Computed values

wurtzite CdS in P63mc (+2.25% shear strain between [11-20] and [0001]) was studied in PBE+D3(BJ) (remark: without LO-TO splitting), where its highest optical phonon frequency at Γ equals 292 cm-1. Measurements on CdS (F-43m) find a highest zone-centre phonon of 246 cm⁻¹ (film, 4.1 nm, 100 K, in situ resonant Raman).

Within HSE06@PBE, In2O3 in Pbcn is found to have a computed energy band gap of 2.16 eV. In the lab, In2O3 (cubic, Ia-3) shows a band gap of 2.8 eV.

Within vdW-DF2, hexagonal B<sub>2</sub>NP in P-6m2 is found to have a volume per atom of 13.9 Å³ per atom.

tetragonal ordered Ga<sub>0.875</sub>Al<sub>0.125</sub>P in P-4m2 (under biaxial strain of +2.4% in the (001) plane, other dimensions fixed) was studied in HSE06@PBE, where its computed smallest valence-to-conduction band gap at the same k-point equals 2.097 eV.

Within PBEsol, orthorhombic Li<sub>12</sub>Au<sub>4</sub>SO<sub>11</sub> in Amm2 (+0.75% [010] uniaxial strain) is found to have an a of 3.652 Å, a cell parameter along the b axis of 13.06 Å, a unit cell dimension c of 13.08 Å, a crystallographic density D<sub>x</sub> of 5.745 g cm⁻³, a ⟨d<sub>NN</sub>⟩ of 1.947 Å and a shortest Au–neighbor distance in the first coordination shell of 1.984 Å.

Within PBE, hexagonal niobium nitride in P6<sub>3</sub>mc is found to have an electronic density of states near the Fermi level (within about 0.2 eV) of 0.295 states/eV per atom and a ⟨v<sub>F</sub>⟩ of 3.216 10⁵ m/s.

Within PET-OMat-S (machine-learned potential), monoclinic Cu<sub>6</sub>S<sub>2</sub>HCl in C2 is found to have a Voigt–Reuss–Hill shear modulus of 16.66 GPa, a Hill-averaged Young's modulus of 46.80 GPa, a Poisson's ratio (Voigt–Reuss–Hill average) of 0.405, an aggregate compressional wave velocity V<sub>P</sub> of 4.320 km s⁻¹, a shear sound speed (polycrystalline) of 1.730 km s⁻¹ and a Debye temperature from elastic constants of 239.9 K.

tetragonal Ag<sub>3</sub>In<sub>4</sub> in I4/mmm was studied in r2SCAN, where its electronic density of states near the Fermi level (within about 0.2 eV) equals 0.335 states/eV per atom.

MgCdZn2O4 in P3m1 (-2.25% biaxial strain in the (0001) plane) was studied in PBEsol, where its volume per atom equals 12.6 Å³ per atom.

Within SevenNet-l3i5 (machine-learned potential), rhombohedral Zn<sub>7</sub>S<sub>2</sub>Se<sub>5</sub> in R3m (+0.75% [0001] uniaxial strain) is found to have an energy difference ΔE with respect to the unstrained lattice of 0.342 meV per atom and a uniaxial stress σ (positive in tension) of 0.649 GPa.

Within PBE, SnSiGe2 in R3m is found to have an electronic density of states near the Fermi level (within about 0.2 eV) of 0.056 states/eV per atom.

tetragonal Tl<sub>2</sub>Te<sub>5</sub> in I4/m was studied in PBEsol, where its Voigt–Reuss–Hill shear modulus equals 8.39 GPa, its Hill-averaged Young's modulus equals 21.99 GPa, its elastic tensor component C<sub>11</sub> equals 38.60 GPa, its elastic tensor component C<sub>12</sub> equals 6.03 GPa, its elastic tensor component C<sub>13</sub> equals 10.27 GPa and its elastic tensor component C<sub>33</sub> equals 44.41 GPa.

trigonal Co<sub>2</sub>Pd in P-3m1 (+1.5% uniaxial deformation along [0001], cell otherwise fixed) was studied in PBEsol, where its total magnetic moment per atom equals 1.27 μB per atom.

monoclinic NbMoS<sub>4</sub> in Pm was studied in PBE+D3(BJ), where its crystallographic density D<sub>x</sub> equals 4.987 g cm⁻³, its ⟨d<sub>NN</sub>⟩ equals 2.416 Å, its a equals 5.608 Å, its cell parameter along the b axis equals 3.232 Å, its unit cell dimension c equals 6.121 Å and its lattice angle β of the conventional cell equals 107.9 deg.

hexagonal sodium sulfide in P6<sub>3</sub>/mmc was studied in PBE (remark: doubtful: it includes the strain energy of another functional's geometry), where its structural energy difference relative to the Fm-3m form equals 103.8 meV per atom.

triclinic Tl<sub>2</sub>SnSe<sub>3</sub> in P-1 was studied in PBE, where its harmonic average of the effective mass of holes over crystal directions equals 0.332 mₑ.